pyrochlore Lu2Sn2O7
functional: MACE-MPA-0 (machine-learned potential)
E_form: -2.76 eV/atom

GeSi2 [P63/mmc], neutral Si vacancy (next to 4 Si), 36-atom cell, Si-rich
functional: r2SCAN meta-GGA
formation enthalpy: 3.76 eV

(101) Y5CuGa4 surface [P4/mmm, No. 123], film 13.7 angstroms in thickness
functional: SG4
work function: 3.47 eV

Cd4ZnS4Te [I-4m2, No. 119]
functional: BEEF-vdW
electron band mass: 0.11 m₀

(110) TaAuAg surface [P4/nmm, No. 129], film 4.0 angstroms in thickness
functional: HISS
work function: 4.28 eV

K3TiNb2O9 [P-3m1, No. 164], neutral native O interstitial (O_i), simulation box of 30 atoms
functional: r2SCAN+D3(BJ)
DOS near EF (about ±0.4 eV): 0.000 states/eV per atom

(10-10) Ti3Mo3Al2 surface [R32, No. 155], film 6.1 angstroms in thickness
functional: r2SCAN meta-GGA
calculated energy band gap: 0.00 eV

Mn2CoNi [I-4m2]
functional: DFT (PBEsol)
remark: doubtful
E_form: -0.05 eV/atom

α-Ge3N4
functional: r2SCAN+rVV10
remark: doubtful: it includes the strain energy of another functional's geometry
E_form: -0.23 eV/atom
lab value: Ge3N4 (phase not stated): formation enthalpy = -65.3 kJ/mol (298 K)

(11-20) Y3ScC2Se2 surface [P3m1, No. 156], film 5.5 angstroms in thickness
functional: DFT-LDA
conduction band minimum below the vacuum level: 3.67 eV

Ba3LaO4 [Pmn21, No. 31]
functional: r2SCAN meta-GGA
calculated energy band gap: 0.00 eV

HfTaSe2Te2 [Cm, No. 8], sheet, number of layers: 3
functional: r2SCAN+D3(BJ)
remark: doubtful
work function: 4.51 eV

MgCdZn2Te4 [Amm2, No. 38], Hg on the Zn site (Hg_Zn), 1 out of 8
functional: HSE06 hybrid DFT
calculated largest Eg near the Fermi energy: 1.883 eV
calculated electronic gap between occupied and empty levels: 1.883 eV

Ca3SiO [Imma, No. 74]
functional: MACE-MPA-0+D3(BJ) (machine-learned potential)
volume per atom: 20.7 Å^3/atom
lab value: Ca3SiO (Pnma): volume = 20.98 Å³/atom (diffraction)

(010) Y3Sc2AlN6 surface [C2/m, No. 12], film 14.7 angstroms in thickness
functional: DFT (PBEsol)
conduction band minimum below the vacuum level: 2.70 eV

TiIr2In [P4/mmm], (110) surface, 4.2 Å film
functional: mBEEF
DOS near EF (about ±0.2 eV): 0.794 states/eV per atom

LaCu2Zn10 [P-1, No. 2], neutral Cu vacancy (V_Cu), vs. pure elements, 26 atoms/cell
functional: r2SCAN+D3(BJ)-ATM
formation enthalpy: 1.21 eV

CdHg2Zn3S6 [P3m1, No. 156], neutral S vacancy (V_S) (next to 1 Hg and 3 Zn), vs. pure elements, 48 atoms/cell
functional: PET-OMAD-S (machine-learned potential)
formation enthalpy: 2.23 eV

ScNi2Ge2 [I4/mmm, No. 139], Hf on the Sc site (Hf_Sc), 1 out of 5
functional: r2SCAN meta-GGA
energy of substitution: 0.61 eV

Ba3ScNb2O9 [P-3m1, No. 164], Cs on the Ba site (Cs_Ba) (site 2 of 2), 1 out of 6
functional: PET-OMat-S (machine-learned potential)
energy of substitution: 2.21 eV

(100) Al3B2As5 surface [I-4m2, No. 119], film 7.4 angstroms in thickness
functional: HISS
ionization potential: 5.47 eV

(010) CdHg4SeTe4 surface [Imm2, No. 44], film 9.1 angstroms in thickness
functional: r2SCAN meta-GGA
surface energy γ: 0.17 J m-2

CoPd3Ni3 [Imm2]
functional: EAM (force field)
GH: 48.93 GPa
polycrystalline Young's modulus (Hill): 133.2 GPa
Poisson's ratio from the Hill-averaged bulk and shear moduli: 0.362
vL (polycrystal): 4.696 km s⁻¹
S-wave velocity of the polycrystalline material: 2.186 km s⁻¹
Debye temperature ΘD from the average sound velocity: 313.0 K

(10-10) HfTiN2 surface [P-3m1, No. 164], film 8.9 angstroms in thickness
functional: r2SCAN meta-GGA
average nearest-neighbor distance: 2.059 Å
separation of the film's two opposite outermost atomic planes: 7.976 Å
smallest interatomic separation: 1.912 Å

AuAs2F12 [P-1, No. 2]
functional: DFT-LDA
DOS near EF (about ±0.4 eV): 0.181 states/eV per atom

Ca2Ta2O7 [Fd-3m], S substituting for O (next to 2 Ta), 1 in 28
functional: HSE06 hybrid DFT
calculated largest Eg near the Fermi energy: 3.217 eV
calculated electronic gap between occupied and empty levels: 3.217 eV

Nb2AuC [R-3m, No. 166], neutral native Nb interstitial (Nb_i), vs. pure elements, 28 atoms/cell
functional: DFT (PBEsol)
formation enthalpy: 2.32 eV

(11-20) Al2B3P4As surface [R3m, No. 160], film 5.2 angstroms in thickness
functional: r2SCAN+D4
remark: doubtful: the cells may differ in a second way, such as a distortion that only some of them made, so their differences needn't come from the stated change
ionization potential: 5.14 eV

BaTaRhO6 [P312], Cl substituting for O, 5.56% Cl
functional: r2SCAN+rVV10
calculated largest Eg near the Fermi energy: 1.147 eV
calculated electronic gap between occupied and empty levels: 0.184 eV

CrB-type YGe
functional: optB88-vdW
remark: doubtful: it includes the strain energy of another functional's geometry
E_form: -0.89 eV/atom

orthorhombic SiSe2 [Ibam]
functional: PBEsol+D3(BJ)
calculated largest Eg near the Fermi energy: 1.652 eV
calculated electronic gap between occupied and empty levels: 1.652 eV
lab value: SiSe2 (phase not stated): band gap = 2.4 eV

ScZrBi, (001) film, slab thickness of about 8 Å, surface indexed in the ordered cell
functional: HSE06 hybrid DFT
DOS near EF (about ±0.2 eV): 0.503 states/eV per atom